Simulation summary

Calculations on rock salt KCl (#225) (under 2 GPa pressure) with LDA yield a calculated energy band gap of 5.52 eV. In experiments on KCl (Fm-3m) at ambient pressure, the band gap is 8.7 eV.
Calculations on ZrLi (#221) with PBEsol yield a calculated energy band gap of 0.00 eV.
Calculations on 2H-LiNbS2 (#194) with PBE0@PBE yield a calculated energy band gap of 1.71 eV.
Calculations on 3R-AgInO2 with revPBE yield a calculated energy band gap of 0.41 eV. In the lab, it shows a band gap of 2.0 eV.
Calculations on ordered Na0.5Li0.5Cl (#123) with PBE+D3(BJ) yield a calculated energy band gap of 5.68 eV.
Calculations on SiO2 (#141) with PBE0@PBE yield a calculated energy band gap of 8.93 eV. As measured, SiO2 (quartz, P3121) has a band gap of 9.0 eV (approximate).
Calculations on beta-Li3Sb with PBE yield a calculated energy band gap of 0.71 eV. In experiments on Li3Sb (Fm-3m), the band gap is 1.25 eV (β).
Calculations on MgBe2N2 (#164) (-1% [0001] uniaxial strain) with GW (G0W0 from PBE) yield a calculated energy band gap of 5.71 eV.
Calculations on Mo (Im-3m) with optB88-vdW yield a calculated energy band gap of 0.00 eV. When Mo (Im-3m) is measured, the band gap is 0 eV (a metal, no gap).
Calculations on MoSiC2 (P63mc) with r²SCAN yield a calculated energy band gap of 0.00 eV.
Calculations on rock-salt BaSe (Fm-3m) with HSE06@PBE yield a calculated energy band gap of 2.69 eV. As measured, it has a band gap of 3.7 eV.
With PBEsol, we obtain for GeSi3 (P-4m2) (-1.6% biaxial strain in the (001) plane) (remark: doubtful: the gap is so narrow that the bands may be crossed or inverted) a calculated energy band gap of 0.06 eV.
Calculations on ScAlN2 (R-3m) (on the lattice of InAlN2) with r2SCAN+rVV10 yield a calculated energy band gap of 1.34 eV.
Calculations on WNbMo2 (#10) (in the unit cell of TaNbMo2) with PBE yield a calculated energy band gap of 0.00 eV.
Calculations on wurtzite ZnTe (P63mc) (-3.6% biaxial strain in the (0001) plane, other dimensions held) with HSE06@PBE yield a calculated energy band gap of 2.39 eV. When ZnTe (P63mc) is measured, the band gap is 2.3 eV (nanostructure, micro-photoluminescence of single nanowires at room temperature).
Calculations on ordered Zr0.5Ti0.5C (#129) (2/2 superlattice) with PBEsol yield a calculated energy band gap of 0.00 eV.
Calculations on zinc blende AlAs with HSE06@PBE yield a calculated energy band gap of 2.09 eV. Measurements on AlAs (F-43m) find a band gap of 2.16 eV.
Calculations on LiF (Fm-3m) with HSE06@PBE yield a calculated energy band gap of 11.44 eV. As measured, it has a band gap of 13.6 eV (NaCl structure).
With HSE06@PBE, we obtain for YGaN2 (#115) (+1.5% (110) biaxial strain, out-of-plane dimension fixed) a calculated energy band gap of 1.51 eV.
Calculations on NaCl-type CaTe with PBE0@PBE yield a calculated energy band gap of 2.99 eV. In the lab, it shows an optical gap of 4.1 eV.
Calculations on Ta (Im-3m) with PBEsol yield a calculated energy band gap of 0.00 eV. Experimentally, it has a band gap of 0 eV (a metal, no gap).
Calculations on wurtzite MgO with GW (G0W0 from PBEsol) yield a calculated energy band gap of 5.69 eV. When MgO (magnesia, Fm-3m) is measured, the band gap is 7.8 eV.
With HSE06@PBE, we obtain for zinc-blende BP (F-43m) a calculated energy band gap of 1.97 eV. Experiment gives it a band gap of 2.0 eV (adamantine, 300 K).
With HSE06@PBE, we obtain for zinc blende ZnO ((111) biaxial strain, ε = +1.5%) a calculated energy band gap of 2.36 eV. When unstrained ZnO (zinc blende, F-43m) is measured, the band gap is 3.27 eV.
With LDA, we obtain for TiSiC2 (P3m1) (+0.75% uniaxial strain along [11-20]) (remark: doubtful: the k-points may have missed a band edge, or a crossing of bands) a calculated energy band gap of 1.02 eV.
Calculations on RuRh (#123) with SCAN yield a calculated energy band gap of 0.00 eV.
With MS2, we obtain for NbC (#221) (in the unit cell of NbO) a calculated energy band gap of 0.00 eV. In the lab, unstrained NbC (phase not stated) shows a band gap of 0 eV (a metal, no gap).
With LDA, we obtain for LiBaF3 (Pm-3m) a calculated energy band gap of 6.59 eV. Measurements on it find a band gap of 9.8 eV.
Calculations on alpha-NaFeO2-type KBiS2 with GW (G0W0 from PBEsol) yield a calculated energy band gap of 2.21 eV. Experimentally, it has a band gap of 1.55 eV (powder, diffuse reflectance).
With PBE, we obtain for Au2Na (#227) (in the unit cell of Au2Pb) a calculated energy band gap of 0.00 eV.
Calculations on matlockite-type SrFBr (P4/nmm) with PBEsol yield a calculated energy band gap of 5.02 eV.
Calculations on antifluorite Li2Se ((001) biaxial strain, ε = +1.5%) with GW (G0W0 from PBEsol) yield a calculated energy band gap of 4.25 eV.